Task: estimate the WC result for AlCoMoTi in Pmmm.
Answer: enthalpy of formation -0.27 eV per atom

Task: estimate the RPBE result for LiCaGaP2 in I-4m2.
Answer: enthalpy of formation -0.68 eV per atom

Q: What does DFT-LDA give for NbTi4CrN6 in P-3m1 (remark: doubtful: it includes the strain energy of another functional's geometry)?
A: The enthalpy of formation is -2.03 eV per atom.

Task: estimate the PET-OMat-S (machine-learned potential) result for ordered Ga0.5Al0.5As0.5Sb0.5 in P3m1.
Answer: enthalpy of formation -0.24 eV per atom

Q: What does AM05 give for InMo6As in Pm-3 (remark: doubtful: it includes the strain energy of another functional's geometry)?
A: The enthalpy of formation is 0.07 eV per atom.

Q: What does r2SCAN meta-GGA give for Al2GaB3N6 in Cm (remark: doubtful: it includes the strain energy of another functional's geometry)?
A: The enthalpy of formation is -1.00 eV per atom.

Task: estimate the DFT (PBE) result for Al9RuAgIr in P4mm.
Answer: enthalpy of formation -0.23 eV per atom

Task: estimate the PBE+D3(BJ) result for SbNbAs2Br2 in P-6m2.
Answer: enthalpy of formation -0.19 eV per atom

Q: What does PW91 give for In3GaAs3Bi in Amm2 (remark: doubtful: it includes the strain energy of another functional's geometry)?
A: The enthalpy of formation is -0.13 eV per atom.

Q: What does DFT (PBE) give for TiHf2CN2 in P3m1?
A: The enthalpy of formation is -1.49 eV per atom.

Q: What does DFT (PBEsol) give for Cu3Al in Pmmn?
A: The enthalpy of formation is -0.20 eV per atom.
When Cu3Al (phase not stated) is measured, the formation enthalpy is -16.8 kcal/mol (298 K).

Task: estimate the r2SCAN+rVV10 result for MnCd3S4 in Pmm2 (remark: doubtful: it includes the strain energy of another functional's geometry).
Answer: enthalpy of formation -0.92 eV per atom

Task: estimate the r2SCAN meta-GGA result for ordered ScIn0.5Ga0.5O3 in R3.
Answer: enthalpy of formation -2.88 eV per atom

Task: estimate the revTPSS result for CoTi in Pm-3m (remark: doubtful: it includes the strain energy of another functional's geometry).
Answer: enthalpy of formation -0.41 eV per atom
When CoTi (Pm-3m) is measured, the formation enthalpy is -82.6 kJ/mol (298 K, direct synthesis calorimetry).

Q: What does rev-vdW-DF2 give for Hf2SSe3 in P3m1?
A: The enthalpy of formation is -1.50 eV per atom.

Task: estimate the DFT (PBEsol) result for CrTiSr2BaO8 in R3m.
Answer: enthalpy of formation -2.80 eV per atom

Q: What does DFT (PBE) give for ordered Ba0.5Sr0.5Zr0.5Ti0.5O3 in Pmmm (remark: doubtful: it includes the strain energy of another functional's geometry)?
A: The enthalpy of formation is -3.15 eV per atom.

Task: estimate the DFT (PBE) result for Mg2GeZnS4 in P4mm.
Answer: enthalpy of formation -0.88 eV per atom

Q: What does DFT (PBEsol) give for Pt3FeSi4 in R3?
A: The enthalpy of formation is -0.49 eV per atom.

Q: What does DFT (PBEsol) give for PtMg2Si in P63/mmc?
A: The enthalpy of formation is -0.65 eV per atom.

Q: What does DFT (PBE) give for CsC8 in Fddd?
A: The enthalpy of formation is -0.17 eV per atom.
Measurements on CsC8 (phase not stated) find a formation enthalpy of -83.2 kJ/mol.

Task: estimate the PET-OMat-S+D3(BJ) (machine-learned potential) result for BAl3As4 in Amm2.
Answer: enthalpy of formation -0.17 eV per atom

Q: What does PET-OMat-S (machine-learned potential) give for Zn2Pb3MgTe6 in P3m1?
A: The enthalpy of formation is -0.41 eV per atom.

Q: What does SevenNet-l3i5+D3(BJ) (machine-learned potential) give for ordered Ba0.5Sr0.5ZrO3 in P4/mmm?
A: The enthalpy of formation is -3.30 eV per atom.